Calculated properties

PBEsol run on Al2BAs3 [P3m1, trigonal], under 1.5 GPa finished: lowest optical phonon at the zone centre (negative if imaginary) = 59.26 cm⁻¹, mean lattice thermal conductivity at 300 K = 31.11 W/(m K), lattice thermal conductivity across the c axis at 300 K = 33.61 W/(m K), lattice thermal conductivity along the c axis at 300 K = 26.09 W/(m K), mean lattice thermal conductivity at 300 K with a single isotope of each element = 31.30 W/(m K)
PBEsol run on Fe7Co [R-3m] finished: volume = 11 Å³ per atom
PBEsol run on scandium hafnium tantalum oxide (ScHfTaO6) [P42nm, tetragonal], +3% axial strain in the [100] direction (remark: without LO-TO splitting) finished: highest zone-center phonon frequency = 811 cm⁻¹
MACE-MPA-0 (machine-learned potential) run on KNbO3 [Amm2], -1.2% biaxial strain in the (001) plane finished: volume = 14 Å³ per atom [experimental value: unstrained KNbO3 (Amm2): volume 12.94 Å³/atom (diffraction)]
r2SCANh run on ordered PbS0.5Se0.5 [R-3m, rhombohedral] finished: calculated smallest direct gap = 1.033 eV [experimental value: PbS0.5Se0.5 (alloy, Fm-3m): band gap 0.33 eV (300 K)]
OFR2 run on Ta2PdSb3 [P-4m2] finished: formation energy = -0.1 eV per atom
BLYP run on Mg3SeO2 [Cmc21, orthorhombic] finished: mean electron effective mass = 0.23 electron masses
MACE-MPA-0 (machine-learned potential) run on sodium lithium molybdenum fluoride (NaLi2MoF6) [R-3, rhombohedral] finished: bulk modulus = 50 GPa
r2SCAN0 run on HgCd2STe2 [C2] finished: volume = 28 Å³ per atom
PBEsol run on cesium indium niobium telluride (CsIn2NbTe4) [I-42m, tetragonal] finished: volume = 37 Å³ per atom
HISS run on Mg2CdSTe2 [C222, orthorhombic] finished: calculated band gap = 1.8 eV
HSE06 run on La2CoSn intermetallic [R3m, rhombohedral] finished: volume = 27 Å³ per atom
SevenNet-l3i5 (machine-learned potential) run on ordered Ag2Sn0.5Ge0.5 [P1, triclinic] finished: volume = 19 Å³ per atom
LDA run on K2PbSnSb2 [P3m1], on the lattice of K2PbSnAs2 finished: lowest optical phonon at the zone centre (negative if imaginary) = 41.26 cm⁻¹
PBEsol run on Fe5Pt intermetallic [Cmmm, orthorhombic] (remark: without LO-TO splitting) finished: highest zone-center phonon frequency = 303 cm⁻¹
r2SCAN run on Ga2InBSb4 [Pm, monoclinic], ε_biax = +3% in the (001) plane, all other strains zero (remark: without LO-TO splitting) finished: highest zone-center phonon frequency = 468 cm⁻¹